Sc$_{4}$AgZn$_{2}$In in R$\bar{3}$m by PET-OMat-S (machine-learned potential) => volume 20.3 Å³/atom
GaAlBi$_{2}$ in Pmm2, -1.5% biaxial strain parallel to (001) by PBEsol => volume 31.4 Å³/atom
Ta$_{5}$C$_{3}$P$_{2}$ in R$\bar{3}$m by HSE06 => volume 12.8 Å³/atom
BaCa$_{3}$Sn$_{2}$Sb$_{4}$ in C2, at 2 GPa by SevenNet-l3i5 (machine-learned potential) => volume 30.3 Å³/atom
C$_{8}$H$_{26}$Al$_{2}$N$_{4}$ in P$\bar{1}$ by MACE-MPA-0+D3(BJ) (machine-learned potential) => volume 9.2 Å³/atom
Mg$_{2}$Sc$_{6}$O in Fm$\bar{3}$m, at 4.5 GPa by MS-B86bl => volume 20.1 Å³/atom
SnW$_{2}$S$_{8}$ in P$\bar{3}$m1 by rev-vdW-DF2 => volume 26.4 Å³/atom
BaSn$_{2}$Te$_{3}$ in P$\bar{3}$m1, ordering with P$\bar{3}$m1 symmetry, 17% of pairs unlike by HSE06 => volume 35.8 Å³/atom
MnFe$_{2}$Al$_{3}$ in Cmmm by PBEsol => volume 11.9 Å³/atom
BaCa$_{2}$NP in P4/mmm, at 3 GPa by PET-OMAD-S (machine-learned potential) => volume 22.8 Å³/atom
MnAu$_{3}$Cd in P2$_{1}$/m by r2SCAN => volume 17.6 Å³/atom
SrAuIn in Pnma, +0.75% biaxial strain parallel to (001) by PBEsol => volume 25.6 Å³/atom
InTlCl$_{6}$ in R$\bar{3}$ by SevenNet-0 (machine-learned potential) => volume 28.7 Å³/atom
CuFeSb in P4/nmm by rVV10 => volume 16.5 Å³/atom
Hf$_{2}$Zr$_{2}$Al$_{3}$ in P6/mmm, -1% biaxial strain parallel to (0001) by MACE-MPA-0 (machine-learned potential) => volume 19.2 Å³/atom
HfTi$_{3}$Al$_{8}$ in Cm by PET-OMat-S (machine-learned potential) => volume 16.4 Å³/atom
Ti$_{3}$NiS$_{6}$ in R$\bar{3}$, -0.8% biaxial strain parallel to (0001) by AM05 => volume 16.0 Å³/atom; vs measured: unstrained Ti3NiS6 (R-3): volume = 16.95 Å³/atom (diffraction)
cinnabar CdTe in P3$_{1}$21 by r2SCAN => volume 31.5 Å³/atom; vs measured: CdTe (F-43m): volume = 34.01 Å³/atom (diffraction)
Ga$_{3}$Al$_{2}$AsNP$_{3}$ in C222$_{1}$, +0.5% biaxial strain parallel to (001) by PBEsol => volume 18.4 Å³/atom
PdTe in F$\bar{4}$3m by HSEsol => volume 25.7 Å³/atom; vs measured: PdTe (P63/mmc): volume = 21.17 Å³/atom (diffraction)
Sc3CuO in P4/mbm by PBEsol => volume 15.7 Å³/atom
Au$_{3}$Cu in Pm$\bar{3}$m, +1% biaxial strain parallel to (110) by PBEsol => volume 16.1 Å³/atom; vs measured: unstrained Au3Cu (Pm-3m): volume = 15.58 Å³/atom (diffraction)
Ca3Ga2O6 in R-3c by HSE06 => volume 13.9 Å³/atom
Cu$_{2}$MgCl$_{4}$ in Aem2, at 1.5 GPa by r2SCAN => volume 21.0 Å³/atom
Pt$_{2}$S$_{3}$Te in P$\bar{1}$ by rev-vdW-DF2 => volume 20.4 Å³/atom
AsN$_{2}$F$_{5}$ in Immm by r²SCAN+D3(BJ) (remark: doubtful: two programs disagree under rev-vdW-DF2) => volume 15.0 Å³/atom
Ba$_{5}$Ga$_{5}$Si in P$\bar{6}$m2 by N12 => volume 28.5 Å³/atom
Zr2Sn3S6Se4 in P3m1 by vdW-DF2 => volume 26.9 Å³/atom
HfNiGa in P$\bar{6}$2m, uniaxial strain ε = +2% along [0001] by MACE-MPA-0 (machine-learned potential) => volume 15.5 Å³/atom
AuCd-type MoIr by r2SCAN => volume 14.7 Å³/atom; vs measured: volume = 14.64 Å³/atom (diffraction)
V$_{4}$ZnC$_{2}$As in P$\bar{6}$m2 by HSE12s => volume 11.6 Å³/atom
CaPdAgSn$_{2}$ in I$\bar{4}$m2 by PET-OMat-S (machine-learned potential) => volume 24.2 Å³/atom